{"compound": "hexagonal LuIrAs", "space_group": "P-62m", "method": "r2SCAN meta-GGA", "K0 [GPa]": 166}
{"compound": "monoclinic Na₃CuF₄", "space_group": "C2", "method": "HSE06 hybrid DFT", "calculated band gap Eg [eV]": 3.16}
{"compound": "tetragonal BaPd₄Ge₄", "space_group": "I422", "method": "r2SCAN meta-GGA", "mass density [g/cm3]": 7.77, "energy relative to the most stable decomposition products [meV atom⁻¹]": 94, "atomization energy per atom [eV atom⁻¹]": 4.26, "density of states at the Fermi level [per eV per atom]": 0.27}
{"compound": "tetragonal SrBi₂Al₂O₇", "space_group": "I4/mmm", "method": "r2SCANh", "cell volume per atom [Å^3/atom]": 11.6}
{"compound": "cubic NdMgAg₂", "space_group": "Fm-3m", "method": "GGA-PBE", "mass density [g/cm3]": 6.95, "energy relative to the most stable decomposition products [meV atom⁻¹]": 0, "density of states at the Fermi level [per eV per atom]": 1.06}
{"compound": "orthorhombic AcCdInO₄", "space_group": "Pnma", "method": "r2SCAN meta-GGA", "enthalpy of formation [eV atom⁻¹]": -2.26}
{"compound": "orthorhombic Cs₃BaMg₂Bi₃", "space_group": "Pmmn", "method": "r2SCAN+rVV10", "K0 [GPa]": 18}
{"compound": "monoclinic Y₂(PO₄)F₃", "space_group": "P2₁/m", "method": "r2SCAN meta-GGA", "cell volume per atom [Å^3/atom]": 14.8}
{"compound": "tetragonal BaFeNiAs₂", "space_group": "I-4m2", "method": "GGA-PBE", "enthalpy of formation [eV atom⁻¹]": -0.64}
{"compound": "monoclinic BiO₂", "space_group": "C2/c", "method": "r2SCAN+rVV10", "shear modulus [GPa]": 52, "elastic modulus (E) [GPa]": 132}
{"compound": "tetragonal BaTcP", "space_group": "P4/nmm", "method": "r2SCAN meta-GGA", "largest atom-resolved magnetic moment [μB]": 0.20, "saturation magnetization [T]": 0.07, "spin polarization ratio at the Fermi energy (absolute value) [%]": 11, "energy by which FM order is favored over the best competing order [meV per magnetic atom]": 5}
{"compound": "tetragonal K₅HCl₄", "space_group": "I4/m", "method": "r2SCAN+rVV10", "total magnetic moment per atom [μ_B/atom]": 0.00}
{"compound": "monoclinic NiSeS", "space_group": "P2/m", "method": "r2SCAN meta-GGA", "energy relative to the most stable decomposition products [meV atom⁻¹]": 43}
{"compound": "CrRuOs", "space_group": "Ama2", "method": "r2SCAN meta-GGA", "shear modulus [GPa]": 144, "elastic modulus (E) [GPa]": 364}
{"compound": "tetragonal KLi₂Eu₂H₆", "space_group": "I4/mmm", "method": "r2SCAN meta-GGA", "enthalpy of formation [eV atom⁻¹]": -0.46}
{"compound": "cubic Co₄Be₃As", "space_group": "Im-3m", "method": "r2SCAN meta-GGA", "total magnetic moment per atom [μ_B/atom]": 0.00}
{"compound": "monoclinic Fe₃O₄F", "space_group": "Cc", "method": "r2SCAN+U", "largest atom-resolved magnetic moment [μB]": 3.89, "saturation magnetization [T]": 0.00, "energy by which FM order is favored over the best competing order [meV per magnetic atom]": -239}
{"compound": "orthorhombic Hg₅Cd₂Se₂I₁₀", "space_group": "Amm2", "method": "GGA-PBE", "enthalpy of formation [eV atom⁻¹]": -0.37}
{"compound": "Hf2ZnSn2", "space_group": "Immm", "method": "r2SCAN meta-GGA", "cell volume per atom [Å^3/atom]": 21.0}
{"compound": "tetragonal Th₂SbON", "space_group": "I-4m2", "method": "DD-r2SCANH with spin-orbit coupling", "calculated band gap Eg [eV]": 0.84}
{"compound": "cubic BeO", "space_group": "Pm-3n", "method": "DD-r2SCANH", "bandgap difference (lowest direct − fundamental, DD-r2SCANH) [eV]": 0.00}
{"compound": "tetragonal LiGaSiO₄", "space_group": "I-4", "observed": "LiGaSiO4 (R3): volume = 11.64 Å³/atom (diffraction)", "method": "r2SCAN meta-GGA", "cell volume per atom [Å^3/atom]": 11.8}
{"compound": "orthorhombic LuMoCS", "space_group": "Pmmn", "method": "GGA-PBE", "K0 [GPa]": 144}
{"compound": "LiAuCr2O4", "space_group": "P-3m1", "method": "r2SCAN+U", "enthalpy of formation [eV atom⁻¹]": -1.99}